Computed values

GFN1-xTB (tight binding) run on Mo3ReS8 in Pmm2, +3% uniaxial strain along [100] (remark: doubtful: it relaxed to a cell whose proportions differ from the given one's by over 8%) finished: density of states N(E) averaged over approximately E_F ± 0.4 eV = 0.223 states/eV per atom, elastic strain energy = 5.573 meV per atom, uniaxial stress σ (positive in tension) = 3.255 GPa
DFT-PBEsol run on Cd₃ZnS₂Se₂ in Cmm2 finished: heat of formation = -0.6 eV/atom
AM05 run on cubic ScN, +2% biaxial strain in the (001) plane (remark: without LO-TO splitting) finished: top zone-centre optical mode = 338 1/cm; vs observed: ScN (Fm-3m): highest zone-centre phonon = 340.7 cm⁻¹ (film, spectroscopic ellipsometry)
DFT-PBE run on Cs₂KInI₆ in Fm3̄m finished: computed lowest direct band-gap energy E_dir = 1.290 eV